{"formula": "kagome potassium vanadium antimonide", "case": "Si atom occupying a Sb lattice site (3-fold site), 1 in every 15 substituted", "xc": "r2SCAN+SOC", "density of states within about 0.4 eV of the Fermi energy [states/eV per atom]": 0.520}
{"formula": "Mg₂PbMnO₆", "sg": "R3", "case": "neutral Mg-site vacancy (site 2 of 2), periodic cell with 40 atoms", "xc": "r²SCAN", "avg. 1NN radial relaxation around the defect (+ outward, − inward) [Å]": 0.142, "max. displacement of host atoms [Å]": 0.172}
{"formula": "SrRh2P2", "sg": "P3221", "case": "Fe substituting for Rh (site 2 of 2), 1 in 12", "xc": "r²SCAN", "a-axis lattice constant [Å]": 6.678, "unit cell dimension c [Å]": 7.049, "⟨dNN⟩ (dopant site, 4-fold coordination) [Å]": 2.175, "lattice volume change on a per-atom basis [%]": -1.272}
{"formula": "RhCoNiAl3", "sg": "P4mm", "xc": "MACE-MPA-0 (machine-learned potential)", "second-order elastic constant C44 [GPa]": 117.0, "Poisson's ratio (Voigt–Reuss–Hill average)": 0.283, "speed of sound (longitudinal, polycrystalline) [km/s]": 6.805, "transverse wave speed cT in a polycrystalline solid [km/s]": 3.741, "elastic-constant Debye temperature TD [K]": 536.7}
{"formula": "Ti4Ru", "sg": "R-3m", "case": "(11-20) surface, 6.6 Å film", "xc": "r2SCAN+SOC", "remark": "doubtful: it includes the strain energy of another functional's geometry", "surface energy σ [J/m2]": 2.26}
{"formula": "MnNiCu₂", "sg": "I4̄m2", "xc": "r2SCAN+rVV10", "magnetization M [μB per atom]": 1.09}
{"formula": "Li₂TlI₃", "sg": "P4̄m2", "xc": "GGA-PBEsol", "orientationally averaged effective hole mass (harmonic average) [m₀]": 0.824, "shear modulus (VRH average) [GPa]": 5.95, "polycrystalline Young's modulus (Hill) [GPa]": 16.11, "second-order elastic constant C11 [GPa]": 30.98, "second-order elastic constant C12 [GPa]": 9.59, "second-order elastic constant C13 [GPa]": 13.64}
{"formula": "barium metatantalate (110) surface", "sg": "C2/m", "case": "14.3 Å thick layer", "xc": "HSE", "nearest-neighbor distance averaged over all atoms [Å]": 1.950, "extent of the slab's atomic coordinates along the surface normal [Å]": 13.34, "smallest interatomic separation [Å]": 1.790}
{"formula": "oP10-iron tetraboride (010) surface", "case": "5.3 Å thick layer", "xc": "LDA", "calculated band gap [eV]": 0.00, "experiment": "bulk FeB4 (Pnnm): band gap 0 eV (a metal, no gap)"}
{"formula": "CaRhIn₄", "sg": "Pmma", "case": "Zn atom occupying an In lattice site (next to 2 Ca, 8 In and 2 Rh), 1 in every 16 substituted", "xc": "SevenNet-l3i5 (machine-learned potential)", "substitution energy [eV]": 0.09}
{"formula": "SrRuGe3", "sg": "I4mm", "case": "(100) surface, 13.3 Å film", "xc": "HSE", "remark": "doubtful: it includes the strain energy of another functional's geometry", "surface energy σ [J/m2]": 0.92}
{"formula": "CeYRh₂P₂", "sg": "Pc", "xc": "r²SCAN", "ρ [g/cc]": 7.307, "nearest-neighbor distance averaged over all atoms [Å]": 2.562, "a-axis lattice constant [Å]": 5.609, "length of lattice vector b [Å]": 5.608, "unit cell dimension c [Å]": 7.715, "β angle of the conventional unit cell [degrees]": 111.5}